Calculated properties

* In3AsSb2 [P-3m1], +0.8% uniaxial strain along [0001]: DFT (r2SCAN) atomic volume 26.5 Å3/atom
* Fe5Co2Ni [P42/mmc]: SevenNet-0 (machine-learned potential) atomic volume 11.5 Å3/atom
* 21H-SiC [P3m1], -1.5% biaxial strain in the (0001) plane: DFT-PBEsol atomic volume 10.1 Å3/atom; vs measured: unstrained SiC (24-layer polytype, R3m): volume = 10.37 Å³/atom (diffraction)
* monoclinic WReS2Te2 [Cm], at 6 GPa: HSE06+D3(BJ) atomic volume 18.5 Å3/atom
* orthorhombic W2NiPt [Pmm2], at 2 GPa: DFT-PBEsol atomic volume 14.0 Å3/atom
* VNi4Si5 [P3m1]: hybrid DFT (HSE06) atomic volume 12.9 Å3/atom
* monoclinic Cd6S2Se3Te [Pm], -0.8% uniaxial strain along [001]: Stillinger-Weber (force field) atomic volume 27.5 Å3/atom
* orthorhombic ordered Hg0.5Zn0.5Se0.5Te0.5 [Pmm2]: DFT-PBEsol atomic volume 28.2 Å3/atom
* SmCo3B2 [P6/mmm], -3.6% uniaxial strain along [0001]: OFR2 atomic volume 10.6 Å3/atom; vs measured: unstrained SmCo3B2 (P6/mmm): volume = 11.29 Å³/atom (diffraction)
* triclinic C4H12I4N2 [P-1], at 8 GPa: hybrid DFT (HSE06) (remark: doubtful: the cell isn't fully relaxed) atomic volume 11.1 Å3/atom; vs measured: C4H12I4N2 (P-1) at ambient pressure: volume = 14.31 Å³/atom (85 K, diffraction)
* Cs3TaSe3Te [Cmc21]: PET-OMat-S (machine-learned potential) atomic volume 44.8 Å3/atom
* trigonal Ta3CrAl2C2 [P3m1], +2% biaxial strain in the (0001) plane: DFT-PBEsol atomic volume 13.7 Å3/atom
* NpCo2Ge2 [I4/mmm]: DFT (LDA) atomic volume 14.8 Å3/atom
* Zr3Si2GeN8 [Cm], at 10 GPa: DFT-PBEsol atomic volume 10.4 Å3/atom
* monoclinic NiTlTe [C2/m]: DFT-PBEsol atomic volume 23.6 Å3/atom
* monoclinic C4Cl6 [C2/m]: vdW-DF3-opt1 atomic volume 23.2 Å3/atom
* Mn6B2Si [Immm], -1.6% biaxial strain in the (100) plane: MACE-MPA-0 (machine-learned potential) atomic volume 9.6 Å3/atom
* hexagonal LaAuSi [P63mc]: DFT-PBEsol atomic volume 22.6 Å3/atom
* monoclinic CuNb13O33 [C2/m], +4.5% biaxial strain in the (100) plane: PET-MAD-S 1.6 (machine-learned potential) atomic volume 15.0 Å3/atom; vs measured: unstrained CuNb13O33 (C2/m): volume = 14.04 Å³/atom (294 K, diffraction)
* Ba3RhC3N3 [P63/m], at 8 GPa: CHGNet 0.3.0 (machine-learned potential) atomic volume 17.7 Å3/atom
* orthorhombic Hf2NbNi4Ge4 [Immm]: hybrid DFT (HSE06) atomic volume 14.4 Å3/atom
* tetragonal NbPt2Ni [I4/mmm]: DFT-PBEsol atomic volume 14.3 Å3/atom
* Hf5Al4 [P63/mcm]: DFT-PBEsol atomic volume 18.7 Å3/atom
* monoclinic TaNiPt [C2/m], +2% biaxial strain in the (001) plane: DFT (r2SCAN) atomic volume 15.1 Å3/atom
* trigonal Ru3Ir [P3m1], -1.2% biaxial strain in the (0001) plane: PET-OMAD-S (machine-learned potential) atomic volume 13.3 Å3/atom
* MgCdCoAs2O8 [P1], +1.6% biaxial strain in the (001) plane: MACE-MPA-0 (machine-learned potential) atomic volume 13.8 Å3/atom
* orthorhombic Cu3AsTe4 [Pmn21], -0.75% biaxial strain in the (001) plane: DFT (r2SCAN) atomic volume 26.2 Å3/atom
* hexagonal VRuGa [P63/mmc]: r2SCAN+rVV10 atomic volume 13.5 Å3/atom
* monoclinic Au2CuSn4 [C2/m]: DFT (r2SCAN) atomic volume 22.5 Å3/atom
* tetragonal Nb5O2 [I4/mmm]: rVV10 atomic volume 14.5 Å3/atom
* monoclinic ordered Cd0.6Mg0.4S0.2Te0.8 [Cm]: DFT-PBEsol atomic volume 31.6 Å3/atom
* 6R-tantalum diselenide, -1% biaxial strain in the (0001) plane: r2SCAN+D3(BJ) atomic volume 21.5 Å3/atom; vs measured: unstrained TaSe2 (P63/mmc): volume = 21.67 Å³/atom (diffraction)